Simulation summary

With r²SCAN+D3, we obtain for PtHg₂ (P4/mmm, tetragonal) a longitudinal velocity of sound of 3.14 km s⁻¹, a transverse sound velocity of 1.43 km s⁻¹ and a characteristic Debye temperature Θ of 168 K. As measured, it has a Debye temperature of 167 K (tetragonal, 199Hg Mössbauer recoil-free fraction).

With vdW-DF2, we obtain for nickel chromite (NiCr₂O₄) (Fd3̄m, cubic) a magnetic moment per atom of 0.57 μB/atom. Experiment gives it a saturation moment per atom of 0.043 μB (spinel).

With HSE06+D3, we obtain for 3C-silicon carbide (F4̄3m, cubic) a highest zone-center phonon frequency with LO-TO splitting of 1018 cm^-1 and a longitudinal optical phonon frequency at the Γ point of 1018 cm^-1. Experimentally, SiC (F-43m) has a zone-centre LO phonon of 970 cm⁻¹ (β).

With PBEsol, harmonic, on the crystal relaxed again in that, we obtain for gallium arsenide (GaAs) a highest zone-center phonon frequency with LO-TO splitting of 280 cm^-1 and an ω_TO(Γ) of 263 cm^-1. When it is measured, the zone-centre LO phonon is 35.5 meV, or 286 cm⁻¹ (300 K, Raman scattering) and the zone-centre TO phonon is 269 cm⁻¹ (300 K, Raman).

With BEEF-vdW, we obtain for Fe₃Al₂Si₄ (Cmcm, orthorhombic) a magnetic moment per atom of 0.00 μB/atom.

With PBE, we obtain for K2EuGeSe5 (P21/c) (remark: it relaxed far from the starting structure) a volume of 30.1 Å³/atom. Measurements on it find a volume of 29.22 Å³/atom (167 K, diffraction).

Calculations on YLF (YLF) with revPBE+D3 yield a volume of 12.2 Å³/atom. Measurements on it find a volume of 11.93 Å³/atom (diffraction).

With G₀W₀@HSE06, we obtain for stibnite Sb2S3 (Pnma) (on the r2SCAN+rVV10 structure) a calculated band-gap energy of 2.05 eV. In the lab, it shows a band gap of 1.72 eV (stibnite).

With rev-vdW-DF2, we obtain for GdRh (Pm-3m) a lattice parameter a of 3.435 Å. Measurements on GdRh (Pm-3m) find a = 3.44 Å (CsCl type).

With PBE0, we obtain for zircon-type LuVO4 (I41/amd) (remark: the highest of several in any direction) a longitudinal optical phonon frequency at the Γ point of 996 cm^-1.

Calculations on Na₃Sn₂ClF₆ (R3̄c, rhombohedral) with HSE06+D3 yield a lattice parameter a of 5.656 Å and a c of 42.400 Å. When it is measured, a = 5.741, c = 43.503 Å (296 K, X-ray diffraction).

With r2SCAN, we obtain for gold monoselenide (AuSe) (C2/m, monoclinic) a cohesion energy of 3.09 eV/atom.

Calculations on Ba₂B₆O₉(OH)₄ (P2₁, monoclinic) with BLYP yield a formation energy per atom of -2.32 eV/atom.

Calculations on monazite cerium phosphate with PBE0 yield a m_spin(Ce) of 0.95 Bohr magnetons.

With evGW0, we obtain for spinel germanium nitride (single point on the r2SCAN geometry) a calculated lowest direct bandgap of 3.77 eV.

Calculations on europium(II,III) sulfide (Eu₃S₄) (I4̄3d, cubic) with PBE0 (remark: in its own antiferromagnetic order) yield a magnetic moment per atom of 0.00 μB/atom.